[PBEsol] EuGe2-type CaSi2 (P-3m1): mass density = 2.556 g/cm^3, average nearest-neighbor distance = 2.588 Å, unit-cell edge length a = 3.868 Å, c-axis lattice parameter = 4.827 Å, shortest interatomic distance involving Ca = 2.995 Å; vs expt.: a = 3.85, c = 5.2 Å (diffraction); CaSi2 (R-3m): density = 2.399 g/cm³ (X-ray)
[PBEsol] cubic BAs, -1.2% biaxial strain in the (110) plane: mass density = 5.319 g/cm^3, average nearest-neighbor distance = 2.050 Å, minimum first-shell coordination distance d_min of As = 2.050 Å, maximum distance from As to its first-shell neighbors = 2.063 Å, lattice strain perpendicular to the (110) planes = 0.396 %; vs expt.: unstrained BAs (F-43m): density = 5.22 g/cm³
[PBEsol] rock-salt TiB (Fm3̄m): mass density = 4.305 g/cm^3, average nearest-neighbor distance = 2.245 Å, unit-cell edge length a = 4.490 Å, mean distance d_avg of the 6 nearest atoms from the B site = 2.245 Å; vs expt.: TiB (Pnma): density = 4.5 g/cm³
[PBEsol] zinc-blende CdS (F4̄3m): mass density = 4.831 g/cm^3, average nearest-neighbor distance = 2.527 Å, unit-cell edge length a = 5.835 Å, mean distance d_avg of the 4 nearest atoms from the Cd site = 2.527 Å; vs expt.: density = 4.82 g/cm³ (cubic), a = 5.825 Å (cubic, 300 K)